Calculated properties

As measured, BaZnPF (P4/nmm) has a volume of 20.42 Å³/atom (293 K, diffraction). Within LAK, tetragonal BaZnPF (P4/nmm) is found to have a V/N of 20.9 Å^3/atom.

Within CHGNet 0.3.0 (machine-learned potential), trigonal AlTiO3 (P3m1) (pressure: 4.5 GPa) is found to have a V/N of 10.9 Å^3/atom.

In2AlGaO6 (R3) was studied in PBEsol, where its V/N equals 10.6 Å^3/atom.

SnWO5 (Cm) was studied in PBEsol, where its GH equals 62.82 GPa, its Hill-averaged Young's modulus equals 162.6 GPa, its Poisson's ratio νH in the Hill approximation equals 0.294, its longitudinal acoustic velocity (polycrystalline average) equals 5.498 km/s and its polycrystalline transverse sound velocity equals 2.970 km/s.

Within PET-OMat-S (machine-learned potential), orthorhombic PtCoPd (Imm2) is found to have a compression modulus of 175 GPa.

Within HSE06, a sheet of titanium disulfide (fixed SnS2 cell) is found to have an ionization potential (IP) of 6.86 eV.

orthorhombic AlSc2N3 (Immm) (pressure: 6 GPa) was studied in PBE, where its V/N equals 10.3 Å^3/atom.

WRe (Cmmm) (+1% biaxial strain in the (100) plane) was studied in r2SCAN (remark: without LO-TO splitting), where its highest phonon wavenumber at q = 0 (without LO–TO splitting) equals 189 cm-1.

orthorhombic ordered Zr0.5Ti0.5Se2 (Cmmm) was studied in RPBE (remark: doubtful), where its density of states within about 0.2 eV of the Fermi energy equals 0.141 states/eV per atom.

monoclinic NaCu2NiF7 (C2/c) was studied in PBE+U, where its V/N equals 12.3 Å^3/atom.

Within PBEsol, cubic HfTa2 (Fd-3m) (fixed HfV2 cell) is found to have a density of states within about 0.2 eV of the Fermi energy of 1.310 states/eV per atom.

Within PBE, WSi3O8 (C2) (remark: doubtful: a missing or small moment may come from starting with too little spin, or none) is found to have a ΔEf of -2.26 eV/atom.

Within PBE+D3(BJ), hexagonal WMoS2Se2 (P-6m2) ((0001) in-plane biaxial strain of +3%, no out-of-plane cell relaxation) is found to have an elastic strain energy of 25.36 meV per atom and a mean in-plane stress (negative in compression) of 7.007 GPa.

Within r2SCAN, rhombohedral CsKPtCl3Br3 (R3m) (remark: without LO-TO splitting) is found to have a highest phonon wavenumber at q = 0 (without LO–TO splitting) of 315 cm-1.

WMoO6 (Imma) (+1.8% shear strain between [010] and [001]) was studied in PBE0@PBE, where its computed lowest direct bandgap equals 2.390 eV.

Y2GaInN4 (I-4m2) was studied in PET-MAD-S 1.6 (machine-learned potential) (remark: without LO-TO splitting), where its highest phonon wavenumber at q = 0 (without LO–TO splitting) equals 599 cm-1.

In experiments on unstrained LaAlO3 (perovskite, R-3c), a = 3.791 Å (298 K, pseudocubic). In experiments on unstrained LaAlO3 (pseudocubic perovskite, R-3c), the density is 6.51 g/cm³ (single crystal, 298 K). Within PBEsol, rhombohedral lanthanum aluminate (under biaxial strain of +3% in the (11-20) plane) is found to have a length of lattice vector a of 5.449 angstrom, a c of 13.44 angstrom, a theoretical density of 6.324 g cm⁻³, an average nearest-neighbor distance ⟨dNN⟩ of 2.037 angstrom, a shortest Al–neighbor distance in the first coordination shell of 1.907 angstrom and a maximum first-shell Al–neighbour separation r_max of 1.946 angstrom.

Y2HfGeO7 (Cm) was studied in PBEsol, where its ΔEf equals -3.09 eV/atom.

Measurements on unstrained NbAs (I41md) find a band gap of 0 eV (a metal, no gap). Within HSE03, tetragonal niobium arsenide (I41md) (under biaxial strain of -3% in the (100) plane) is found to have a computed energy gap of 0.00 eV.

KFeCr2O8 (C2/m) (+2% biaxial strain in the (001) plane, other dimensions held) was studied in PBE, where its average nearest-neighbor distance ⟨dNN⟩ equals 1.788 angstrom, its shortest Cr–neighbor distance in the first coordination shell equals 1.618 angstrom and its maximum first-shell Cr–neighbour separation r_max equals 1.687 angstrom.

hexagonal ordered AlSe0.5S0.5 (P-6m2) (under biaxial strain of -2.4% in the (0001) plane) was studied in PBE+D3(BJ), where its V/N equals 22.1 Å^3/atom.

PtCu (P4/mmm) (at 9 GPa) was studied in r2SCAN, where its density of states within about 0.2 eV of the Fermi energy equals 0.770 states/eV per atom and its average Fermi velocity equals 4.484 10⁵ m/s.

NbSnS4 (P-3m1) was studied in r2SCAN+rVV10 (remark: doubtful: it includes the strain energy of another functional's geometry), where its ΔEf equals -0.87 eV/atom.

Within SevenNet-0 (machine-learned potential), tetragonal LaNdCuO4 (I4mm) is found to have a V/N of 14.3 Å^3/atom.

Within PBE, orthorhombic AuAgSn8 (C222) is found to have a V/N of 26.9 Å^3/atom.

Within PBEsol, Sc2AlInN4 (Cmmm) is found to have a theoretical density of 5.501 g cm⁻³ and an average nearest-neighbor distance ⟨dNN⟩ of 2.165 angstrom.

Within PBEsol, a sheet of TiSnS4 (+1.2% biaxial strain in its plane) is found to have an elastic strain energy of 2.108 meV per atom and an avg. in-plane σ2D (tension > 0) of 0.998 N/m.

Within SCAN, monoclinic SbIn (C2/m) (remark: doubtful) is found to have an average Fermi velocity of 12.25 10⁵ m/s.

As measured, SiO2 (amorphous) has an electron mass of 0.5 m_e (film, tunnelling effective mass, thermally grown thin oxide, Fowler-Nordheim tunnelling). Within PW91, monoclinic silica (C2/c) (+1.6% uniaxial deformation along [001], cell otherwise fixed) is found to have an electron band mass of 0.55 m₀.

monoclinic IrCo2RuSi4 (Pm) was studied in PBEsol, where its theoretical density equals 8.709 g cm⁻³, its average nearest-neighbor distance ⟨dNN⟩ equals 2.325 angstrom, its length of lattice vector a equals 5.481 angstrom, its b lattice parameter equals 2.938 angstrom, its c equals 6.200 angstrom and its lattice angle β of the conventional cell equals 90.66 degrees.

Within r2SCAN, TiSnTe4 (P3m1) is found to have a density of states within about 0.2 eV of the Fermi energy of 0.413 states/eV per atom.

Within GFN1-xTB (tight binding), monoclinic ordered Ga0.5Al0.5As (Cm) (+1.6% [100] uniaxial strain) is found to have a V/N of 23.0 Å^3/atom.